compound & space group & case & expt. & method & remark & maximum atom-resolved spin moment [μB] \\
\hline
CoCdCr4O8 & F-43m & on the lattice of CoZnCr4O8 & - & r2SCAN & - & 2.904 \\
LaCeBr6 & P-6 & - & - & PBE & - & 0.957 \\
Sr$_2$HfFeO$_6$ & Fm$\bar{3}$m, No. 225 & FM spin arrangement & - & HSEsol & - & 1.730 \\
VTaO$_4$ & P$\bar{4}$m2, No. 115 & at p = 2.5 GPa & - & r2SCAN+rVV10 & - & 1.858 \\
tolbachite (CuCl$_2$) & C2/m, No. 12 & - & ordered moment = 0.5 μB (for Cu, at 2 K, by neutron diffraction, on a powder) & r2SCAN+rVV10 & - & 0.552 \\
Cs2VPbBr6 & Fm-3m & - & - & HSE06 & - & 2.655 \\
LiFeF$_4$ & I4$_1$/amd, No. 141 & at p = 7.5 GPa & - & PBE & not the ground state & 3.827 \\
K$_2$V$_5$O$_{13}$ & I4mm, No. 107 & - & - & r2SCAN & - & 0.860 \\